DFT results

Q: What does DFT (PBEsol) give for Cd2Co4InMn (Pmmm, #47) (on the lattice of MnCo4Al2In)?
A: The density of electronic states g(E) within roughly 0.2 eV on either side of the Fermi level is 0.967 states/eV per atom and the largest local magnetic moment (spin contribution) is 2.608 μB.

Task: estimate the DFT (r2SCAN) result for beta-Si3N4 (P63/m) (at 6 GPa).
Answer: volume 10.2 Å³ per atom
Experiment gives Si3N4 (P63/m) at ambient pressure a volume of 10.39 Å³/atom (200 K, diffraction).

Task: estimate the optB86b-vdW result for InPSeSn (P3m1, #156).
Answer: volume 27.7 Å³ per atom

Q: What does PET-OMAD-S (machine-learned potential) give for MoNb5Sn2 (P-4m2, #115)?
A: The bulk modulus K is 164 GPa.

Q: What does hybrid DFT (HSE06) give for cadmium silicon phosphide (Pna2_1, #33) (on the lattice of ZnSiP2)?
A: The theoretical smallest direct gap is 2.573 eV.
When unstrained CdSiP2 (chalcopyrite, I-42d) is measured, the smallest direct gap is 2.75 eV (300 K, A, B, C transitions unresolved, electroreflectance).

Q: What does DFT (PBEsol) give for CuLuO2 (P6_3/mmc, #194)?
A: The volume is 14.4 Å³ per atom.

Q: What does HSEsol give for Mo2V3 (Fmmm, #69)?
A: The theoretical VBM–CBM gap is 0.00 eV.

Q: What does DFT (r2SCAN) give for Ge2SiSn (P3m1, #156) (+4.5% uniaxial strain along [1-100]) (remark: without LO-TO splitting)?
A: The top zone-centre optical mode is 383 cm⁻¹.

Task: estimate the DFT (PBEsol) result for Au2HgGeTeSSe2 (P1).
Answer: volume 25.0 Å³ per atom

Task: estimate the hybrid DFT (HSE06) result for Mo2Ru2CN (Pm).
Answer: ΔH_f 0.10 eV/atom

Q: What does DFT (PBEsol) give for In3PAs2 (I-4m2)?
A: The Voigt–Reuss–Hill shear modulus is 27.92 GPa, the Hill-averaged Young's modulus is 72.33 GPa, the C11 is 102.2 GPa, the C12 is 28.15 GPa, the C13 is 46.70 GPa and the C33 is 82.90 GPa.

Task: estimate the hybrid DFT (HSE06) result for V2Ni (P-3m1).
Answer: C33 336.5 GPa, C44 35.28 GPa, Poisson's ratio ν_H in the Hill approximation 0.391, aggregate compressional wave velocity V_P 6.176 km s⁻¹, v_t (polycrystal) 2.616 km s⁻¹ and θ_D from elastic constants 383.8 K